B3PW91 run on Ga2AlPAs2 (I-4m2), at 0.5 GPa finished: theoretical band gap = 2.51 eV
DFT-r2SCAN run on AlB2N2P (I-4m2), at 5 GPa (remark: without LO-TO splitting) finished: top optical phonon = 976 cm-1
DFT (LDA) run on Hf2NbC3 (P-3m1), +1.6% uniaxial strain along [0001] finished: volume = 11.7 Å³/atom
optPBE-vdW run on MnFe2Ru (I4/mmm) finished: elastic Debye temperature = 562.8 K
DFT-PBEsol run on BeHF (I212121), -3% biaxial strain in the (100) plane, other dimensions held (remark: without LO-TO splitting) finished: top optical phonon = 2002 cm-1
MACE-MPA-0 (machine-learned potential) run on MgS (F-43m) finished: volume = 23.2 Å³/atom; vs experiment: MgS (Fm-3m): volume = 17.61 Å³/atom (diffraction)
DFT-PBEsol run on Nb6Cu3Ag (Amm2) (remark: doubtful: it relaxed to a cell whose proportions differ from the given one's by over 8%) finished: bulk modulus = 174 GPa
r2SCAN+D4 run on Bi2S2Se (Immm) (remark: doubtful) finished: mean electron mass = 0.19 m_e
DFT-r2SCAN run on Zr4AlN3 (Pm-3m) finished: volume = 14.1 Å³/atom
DFT-PBEsol run on LuScTa2O8 (I-4m2) finished: hole mass (harmonic mean over directions) = 1.482 m_e, elastic constant C11 = 232.4 GPa, elastic constant C12 = 122.7 GPa, elastic constant C13 = 95.82 GPa, elastic constant C33 = 255.0 GPa
rVV10 run on GeMoTe3 (R-3) (remark: without LO-TO splitting) finished: top optical phonon = 261 cm-1
MACE-MPA-0 (machine-learned potential) run on PdAuSn4 (P4/mmm) finished: elastic constant C44 = 15.09 GPa, Poisson's ratio (Hill average) = 0.377, longitudinal speed of sound in a polycrystal = 3.350 km/s, transverse speed of sound in a polycrystal = 1.491 km/s, elastic Debye temperature = 171.3 K
SG4 run on Lu2SiGeS2 (P-4m2) finished: density of states within about 0.4 eV of the Fermi level = 0.294 states/eV per atom, energy of mixing from LuGeS and LuSiS in the P4/nmm structure = 3.660 meV/atom
HSE06+D3(BJ) run on 1T-hafnium disulfide (P-3m1) finished: volume = 20.9 Å³/atom
PET-MAD-S 1.6 (machine-learned potential) run on Ba2ZnIn3 (Cm) finished: bulk modulus = 32 GPa
LMBJ run on potassium orthovanadate (K3VO4) (I-42m), +2% biaxial strain in the (001) plane, other dimensions held finished: theoretical smallest direct gap = 5.136 eV